Simulation summary

Pt5Ag6 [C2/m] / DFT (PBEsol) / heat of formation 0.00 eV per atom
LiO2 [Pbca] / hybrid DFT (HSE06) / heat of formation -0.82 eV per atom
Au2Sn3 [R-3c] / DFT-LDA (remark: doubtful: it includes the strain energy of another functional's geometry) / heat of formation -0.15 eV per atom
Sc5GeSe5 [C2/m] / r²SCAN+SOC / heat of formation -1.80 eV per atom
BaHfAsPO8 [Cm] / MACE-MPA-0 (machine-learned potential) / heat of formation -2.73 eV per atom
WInO4 [Pmmm] / DFT (PBEsol) / heat of formation -1.79 eV per atom
MgAg2SnTe2Se2 [Fmm2] / DFT (r2SCAN) / heat of formation -0.47 eV per atom
ordered KTe0.5Se1.5 [P2_1/c] / hybrid DFT (HSE06) (remark: doubtful: it includes the strain energy of another functional's geometry) / heat of formation -0.79 eV per atom
MnNiFe6Co6 [Amm2] / DFT (PBEsol) / heat of formation 0.04 eV per atom
Pt2CuAl [I4/mmm] / hybrid DFT (HSE06) (remark: doubtful: it includes the strain energy of another functional's geometry) / heat of formation -0.86 eV per atom
CsNa2TaSeS3 [Cm] / DFT (PBEsol) / heat of formation -1.13 eV per atom
Ti4Nb3 [I4/mmm] / DFT (PBEsol) / heat of formation 0.04 eV per atom
Ta3MoW4B4 [Amm2] / r²SCAN+SOC (remark: doubtful: it includes the strain energy of another functional's geometry) / heat of formation -0.44 eV per atom
Ru4Co3NiAl8 [I4/mmm] / DFT (r2SCAN) / heat of formation -0.70 eV per atom
LaBiTe [Pnma] / DFT (PBEsol) / heat of formation -1.19 eV per atom
TaRh [P2/m] / TM (remark: doubtful: it includes the strain energy of another functional's geometry) / heat of formation -0.43 eV per atom
Ca6Sc2N2BiSb3 [C2] / PET-OMat-S (machine-learned potential) / heat of formation -1.15 eV per atom
BaSrAgCuO4 [Pmmm] / DFT (r2SCAN) / heat of formation -1.80 eV per atom
Mg2Sc2Ag3 [R-3m] / r²SCAN+SOC / heat of formation -0.18 eV per atom
Fe4PdPtB4 [P4/m] / rMS-RPBEl / heat of formation -0.17 eV per atom
TiIrCoAl [P4mm] / MACE-MPA-0 (machine-learned potential) / heat of formation -0.74 eV per atom
Ti3Co [Imm2] / SevenNet-0 (machine-learned potential) (remark: doubtful: it relaxed to a cell whose proportions differ from the given one's by over 8%) / heat of formation -0.25 eV per atom
In5AlAs2P2Sb2 [Pm] / DFT (r2SCAN) / heat of formation -0.32 eV per atom
BaAlSiF [P4/nmm] / hybrid DFT (HSE06) (remark: doubtful: it includes the strain energy of another functional's geometry) / heat of formation -1.74 eV per atom
AlInGa6Te4Se4 [P1] / r²SCAN+D3(BJ) / heat of formation -0.51 eV per atom
RbCaVI6 [P312] / PET-OMat-S (machine-learned potential) / heat of formation -1.20 eV per atom
Ni2CuAl [I-4m2] / DFT (r2SCAN) / heat of formation -0.32 eV per atom; vs expt.: Ni2CuAl (alloy, Pm-3m): formation enthalpy = -155.6 kJ/mol (high-temperature direct reaction calorimetry)
Rb2NiCl5 [I4mm] / r²SCAN+rVV10 / heat of formation -1.61 eV per atom
Au2GaSn2 [Cmc2_1] / DFT (r2SCAN) / heat of formation -0.11 eV per atom
Ti3GaN [P4/mbm] / DFT (r2SCAN) / heat of formation -1.11 eV per atom
KTlCl2 [Fm-3m] / DFT-LDA (remark: doubtful: it includes the strain energy of another functional's geometry) / heat of formation -1.52 eV per atom
Pd7CuP2 [I4/mmm] / DFT (r2SCAN) / heat of formation -0.38 eV per atom